Calculated properties

At the PBE0@PBE level, the (11-20) surface of LaLuO3 [P3m1] (3.8 Å film) shows a theoretical E$_g$ (direct) of 5.353 eV. Experiment gives LaLuO3 (Pnma) an optical gap of 5.6 eV (at an unstated temperature, on a single crystal).

According to PBE, the (001) surface of rock-salt ZrN [Fm-3m] (11.5 Å film) has a mean nearest-neighbour distance of 2.246 Å, a z$_{max}$ − z$_{min}$ of the slab's atomic positions of 9.285 Å and a shortest interatomic distance d$_{min}$ of 2.175 Å.

According to HSE06@PBE, a (1 1 0) slab of argutite (GeO$_2$) (thickness t = 15.7 Å) has an EA of 6.01 eV.

According to vdW-DF-cx, zinc-blende GaBi [F-43m] has a V/N of 32.9 Å³/atom.

According to r²SCAN, ordered In$_{0.6}$Al$_{0.4}$P [I$\bar{4}$m2] has a theoretical E$_g$ (direct) of 1.672 eV. Measurements on In0.6Al0.4P (alloy, P63mc) find a band gap of 2.23 eV (nanostructure, 300 K, photoluminescence).

At the PBEsol level, the (001) surface of CaBi2 [Cmcm] (4.5 Å film) (remark: doubtful) shows an average DOS within approximately ±0.2 eV of the Fermi level of 0.788 states/eV per atom.

At the PBEsol level, Sc4PdPt3Sb4 [P-43m] shows a theoretical bandgap of 0.47 eV.

At the MACE-MPA-0+D3(BJ) (machine-learned potential) level, the neutral V$_\text{P}$ defect (site 4 of 5) in B$_6$P$_5$As [Cm] (36-atom host supercell, chemical potentials taken from the elemental phases) shows an E$_{form}$ of 4.38 eV.